DFT-r2SCAN run on CsNdP4O12 (P2_1) (remark: signs depend on the cell's orientation) finished: ionic contribution to the Pockels coefficient r43 = -1.26 pm/V, ionic contribution to the Pockels coefficient r32 = -0.65 pm/V, ionic contribution to the Pockels coefficient r22 = 0.05 pm/V, ionic contribution to the Pockels coefficient r12 = 0.16 pm/V, ionic contribution to the Pockels coefficient r63 = -0.16 pm/V, ionic contribution to the Pockels coefficient r41 = -0.16 pm/V
DFT-r2SCAN run on AgInW2O8 (C2/c) finished: root mean square displacement (RMSD) of Ag along the crystallographic a axis at 298 K = 0.093 angstrom, u_rms(Ag) along b at 298 K = 0.115 angstrom, rms vibrational amplitude of silver in the c direction at 298 K = 0.097 angstrom, root mean square displacement (RMSD) of In along the crystallographic a axis at 298 K = 0.070 angstrom, u_rms(In) along b at 298 K = 0.087 angstrom, rms vibrational amplitude of indium in the c direction at 298 K = 0.076 angstrom
DFT-r2SCAN run on Ba2AlSbO6 (Fm-3m) finished: lattice dilation term of the bandgap temperature coefficient at 300 K = -0.37 meV/K, lattice expansion contribution to the zero-point renormalization of the band gap = -100 meV, lattice-expansion term of the band-gap renormalisation at 300 K = -166 meV
r²SCAN and r²SCAN+rVV10 run on C11H10Cl2N4OZn (Fdd2) (remark: signs depend on the cell's orientation) finished: electronic contribution to the electro-optic coefficient r33 = 0.89 pm/V, electronic contribution to the electro-optic coefficient r13 = 1.02 pm/V, electronic contribution to the electro-optic coefficient r51 = 1.10 pm/V, electronic contribution to the electro-optic coefficient r23 = 0.44 pm/V, electronic contribution to the electro-optic coefficient r42 = 0.44 pm/V
r²SCAN+rVV10 run on Ga2S3 (Cmc2_1) (remark: without LO-TO splitting) finished: highest phonon wavenumber at q = 0 (without LO–TO splitting) = 405 cm^-1; vs experiment: Ga2S3 (Cc): highest zone-centre phonon 407 cm⁻¹ (powder, Raman scattering)
HSE06 + SOC run on Y2SiO4(CO3) (P-1), hole-type charge carriers (remark: The holes are so heavy that they may hop rather than move in bands, which the calculation assumes) finished: S at carrier concentration 1e+18 cm⁻³ and T = 600 K = 780 μV K⁻¹, S at carrier concentration 1e+19 cm⁻³ and T = 600 K = 581 μV K⁻¹, S at carrier concentration 1e+20 cm⁻³ and T = 600 K = 382 μV K⁻¹, S at carrier concentration 1e+21 cm⁻³ and T = 600 K = 180 μV K⁻¹
r²SCAN and r²SCAN+rVV10 run on Tl4CdI6 (P4/mnc) finished: frequency of the highest polar LO mode = 160 cm^-1
DFT-r2SCAN run on Dy2Cu(SO4)2(TeO3)2 (P-1) finished: maximum phonon frequency = 1247 cm^-1, highest zone-centre LO frequency = 1247 cm^-1, phonon band center = 424 cm^-1, Debye temperature ΘD based on the mean phonon frequency ⟨ω⟩ = 814 K, largest gap in the phonon spectrum = 215 cm^-1, zero-point vibrational energy (ZPVE) = 78.9 meV/atom
DFT-HSE06 run on ordered CuGaSe0.5S1.5 (C2), S(2p3/2) photoemission peak finished: EB referred to the valence-band maximum (VBM) = 161.53 eV
DFT-r2SCAN run on ZnBeS2 (I-42d) finished: max. thickness-shear k² = 0.0 %, maximum effective transverse piezoelectric coefficient e31,f = 0.03 C/m², largest piezoelectric energy harvesting (PEH) figure of merit = 0 GPa
r²SCAN+rVV10 run on Al2TeSe2 (I41md), at 300 K finished: intragranular κ_lat along the a axis (grain size 100 nm) = 1.8 W/mK, single-grain lattice thermal conductivity κl (b axis, 100 nm grain) = 1.8 W/mK, lattice contribution to the thermal conductivity along c within one grain of size 100 nm = 1.7 W/mK
r²SCAN and r²SCAN+rVV10 run on γ-Hf(H2PO4)(PO4)·2H2O (remark: signs depend on the cell's orientation) finished: electronic contribution to the electro-optic coefficient r43 = 0.04 pm/V, electronic contribution to the electro-optic coefficient r22 = 0.18 pm/V, electronic contribution to the electro-optic coefficient r52 = 0.01 pm/V, electronic contribution to the electro-optic coefficient r12 = -0.08 pm/V, electronic contribution to the electro-optic coefficient r32 = 0.04 pm/V, electronic contribution to the electro-optic coefficient r61 = -0.08 pm/V
r²SCAN+rVV10 run on NaSrAs (P-62m), at 300 K finished: median phonon MFP for thermal transport = 21 nm, median vg (heat carriers) = 2.3 km/s, median phonon lifetime (heat-carrying modes) = 9.1 ps
r²SCAN + SOC run on ordered ZnSn0.5Ge0.5As2 (I-4) (remark: The undoped crystal's own electrons and holes change the coefficient by 10 μV/K or more up to 10¹⁸ per cm³ at 600 K and up to 10¹⁹ at 900 K, and the second set's often at heavier doping and lower temperature too. Those values, of which some even have their sign reversed, hang on the gap, and on giving electrons and holes the same relaxation time. r2SCAN usually makes a gap too narrow. HSE06 gives these bands a gap of 0.82 eV) finished: thermopower S (undoped, T = 300 K) = -502 μV K⁻¹, thermopower S (undoped, T = 600 K) = -241 μV K⁻¹, thermopower S (undoped, T = 900 K) = -164 μV K⁻¹
r²SCAN+rVV10 run on LiGa(NH2)4 (P21) finished: maximum phonon frequency = 3569 cm^-1, phonon band center = 1123 cm^-1, Debye temperature ΘD based on the mean phonon frequency ⟨ω⟩ = 2154 K, largest gap in the phonon spectrum = 1832 cm^-1, zero-point vibrational energy (ZPVE) = 208.8 meV/atom, constant-volume specific heat capacity at 298 K = 1.23 kJ/(kg K)
DFT-r2SCAN run on SnF4 (I4_1/a), for T = 300 K finished: intragranular κ_lat along the a axis (grain size 100 nm) = 2.7 W/mK, single-grain lattice thermal conductivity κl (b axis, 100 nm grain) = 2.7 W/mK, lattice contribution to the thermal conductivity along c within one grain of size 100 nm = 4.2 W/mK